DFT results

Crystal  Symmetry  System  Method  Remark  Result  experiment
TmPt3  Pm-3m  -  revPBE+D3  -  energy of formation -1.07 eV per atom  formation enthalpy = -364 kJ/mol (give or take 0.022, by direct synthesis calorimetry)
scheelite hafnium germanate  -  -  PBEsol, Reuss's bound at 300 K, on the crystal relaxed again in that  -  bulk modulus 221 GPa  bulk modulus = 242 GPa
Fe2Ge3  P-4c2, no. 116  -  vdW-DF3-opt2  -  energy of formation -0.15 eV per atom  -
pentavanadium trisilicide  I4/mcm, no. 140  -  PBE+D3  -  energy of formation -0.66 eV per atom  formation enthalpy = -403.2 kJ/mol (298 K)
rocksalt rubidium iodide  -  -  r2SCAN+rVV10  -  bulk modulus 13 GPa  bulk modulus = 11.08 GPa (NaCl structure, 298 K, from single-crystal elastic constants)
CsGdCdSe3  Cmcm  -  LAK  -  energy of formation -1.55 eV per atom  -
Ba3InS4Cl  I4/mcm, no. 140  -  revPBE  -  volume 29.9 Å³ per atom  volume = 27.93 Å³/atom (296 K, diffraction)
orthorhombic calcium chloride  Pnnm, no. 58  -  r2SCAN+rVV10  -  lattice constant a 6.160 Å; lattice constant b 6.463 Å; lattice constant c 4.124 Å  a = 6.24, c = 4.2 Å (on the paper's own axes)
CdI2-type manganese iodide  -  -  RPBE  in its own antiferromagnetic order  net moment 0.00 μB per atom  -
L12 NbRh3  -  -  HSE06  -  lattice constant a 3.844 Å  a = 3.865 Å (diffraction)
Sr-åkermanite (strontium magnesium disilicate)  -  r2SCAN-optimized structure  LC-ωPBE  -  calculated least direct gap 12.16 eV  -
rutile (titanium dioxide)  -  -  LAK  -  calculated least direct gap 2.28 eV  smallest direct gap = 3.2 eV (rutile)
orthorhombic calcium metagermanate perovskite  -  -  r2SCAN  -  bulk modulus 199 GPa  bulk modulus = 198 GPa (perovskite)
L12 FePd3  -  -  BEEF-vdW  -  energy of formation -0.11 eV per atom  formation enthalpy = -0.1658 eV/atom (high-temperature direct synthesis calorimetry)
L21 Pd2TiSn  -  -  PET-OMat (a learned potential that was trained on PBE), at its own relaxed structure and not DFT's  -  energy of formation -0.61 eV per atom  -
vulcanite CuTe  Pmmn  -  vdW-DF3-opt2  -  energy of formation -0.04 eV per atom  formation enthalpy = -23.19 kJ/mol, or -0.1202 eV/atom (powder, 298 K, high-speed emf)
Be3Al2Si6O18 beryl  -  -  revPBE  -  bulk modulus 163 GPa  bulk modulus = 181 GPa (beryl, 298 K, adiabatic, Voigt-Reuss-Hill average)
Ag2PdO2  Immm, no. 71  -  PBE  -  lattice constant a 3.045 Å; lattice constant b 4.568 Å; lattice constant c 10.264 Å  a = 3.008, b = 4.555, c = 9.898 Å (diffraction, on the paper's own axes)
monoclinic tungsten dioxide  P2_1/c, no. 14  -  LDA  -  lattice constant a 5.526 Å; lattice constant b 4.862 Å; lattice constant c 5.615 Å; cell angle β 120.81 degrees  a = 5.575, b = 4.9, c = 5.663 Å (polycrystal, powder X-ray diffraction, on the paper's own axes)
PrAlO3  R-3c  -  PBE0  -  static permittivity 23.4  static permittivity = 25
rock-salt RbF  Fm-3m  -  PBE0  -  elastic constant C33 54.0 GPa; elastic constant C44 10.8 GPa; elastic constant C66 10.8 GPa  C44 = 9.3 GPa (NaCl type, single crystal, 298 K)
PrNi5  P6/mmm, no. 191  -  HSEsol  4f moments left out  net moment 0.40 μB per atom  -
B2 HfCo  Pm-3m, no. 221  -  BEEF-vdW  -  spin moment of Hf 0.07 μB; spin moment of Co 1.14 μB  -
YCl3  C2/m  -  r2SCAN  -  energy of formation -2.63 eV per atom  formation enthalpy = -1000 kJ/mol (monoclinic, 298 K)